Ag2GeS4Sr [I222] / HSE06 / computed least direct gap 1.80 eV / density 4.58 g/cm³ / energy above competing phases -19 meV/atom; vs measured: Ag2GeS4Sr (tetragonal, I-42m): density 4.688 g/cm³ (calculated from X-ray cell)
monoclinic Ba2BiO6Ta / HSE06 / computed least direct gap 3.60 eV / computed band gap with spin-orbit coupling 2.91 eV; vs measured: Ba2BiO6Ta (R-3): band gap 3.2 eV (film, 40 nm, optical absorption)
Cd3Zr2O7 [Cmc21] / r2SCAN / computed least direct gap 2.60 eV
orthorhombic Sr2Si [Pnma] / HSE06 / computed least direct gap 0.82 eV / density 3.37 g/cm³ / energy above competing phases -28 meV/atom
CuGaSe4Sn [I-4] / HSE06 / computed least direct gap 1.56 eV / density 5.30 g/cm³ / energy above competing phases 6 meV/atom; vs measured: CuGaSe4Sn (tetragonal): density 5.49 g/cm³ (experimental)
ScAlO3 [P63cm] / HSE06 / computed least direct gap 6.35 eV
CaGeSe2 [Pm] / HSE06 / computed least direct gap 1.13 eV
O2RbSc [P63/mmc] / HSE06 / computed least direct gap 5.56 eV / computed band gap with spin-orbit coupling 5.08 eV
ordered Cd0.8Zn0.2Se [R3m] / HSE06+D3 / computed least direct gap 1.63 eV / density 5.68 g/cm³ / energy above competing phases 16 meV/atom
ordered Cd0.5Zn0.5Se [P-4m2] / HSE06 / computed least direct gap 1.77 eV / computed band gap with spin-orbit coupling 1.63 eV / density 5.37 g/cm³ / energy above competing phases 14 meV/atom; vs measured: Cd0.5Zn0.5Se (alloy, F-43m): band gap 2.1 eV (experimental value quoted from Adachi's 2009 compilation)
La5LiN10OSi4 [P1] / HSE06 / computed least direct gap 3.48 eV
Bi3FeO7 [C2221] / HSE06 / computed least direct gap 0.22 eV
CuFe2Li3O6 [C2/m] / r2SCAN+U / computed least direct gap 1.00 eV
O4Rb2W [C2/m] / HSE06 / computed least direct gap 6.31 eV
tetragonal LaO4V [I41/amd] / HSE06+D3 / computed least direct gap 4.73 eV / density 4.76 g/cm³
rutile CoF2 / r2SCAN+U / computed least direct gap 3.86 eV
SSiTe [C2/m] / HSE06 / computed least direct gap 2.82 eV / density 2.71 g/cm³ / energy above competing phases 22 meV/atom
Cr2MnO8 [P-3] / r2SCAN+U / computed least direct gap 1.80 eV
CuInMgTe3 [C2221] / HSE06 / computed least direct gap 1.51 eV
O6RhSrTe [P312] / HSE06 / computed least direct gap 1.83 eV / density 5.45 g/cm³ / energy above competing phases -17 meV/atom
majindeite (Mg2Mo3O8) / r2SCAN+U / computed least direct gap 2.50 eV
HgS3Sn [P21/m] / HSE06 / computed least direct gap 1.21 eV
KP [P212121] / HSE06 / computed least direct gap 1.76 eV / density 2.06 g/cm³ / energy above competing phases -21 meV/atom
ordered Mg0.5Hg0.5Te [I-42d] / HSE06 / computed least direct gap 1.55 eV / density 5.75 g/cm³ / energy above competing phases 10 meV/atom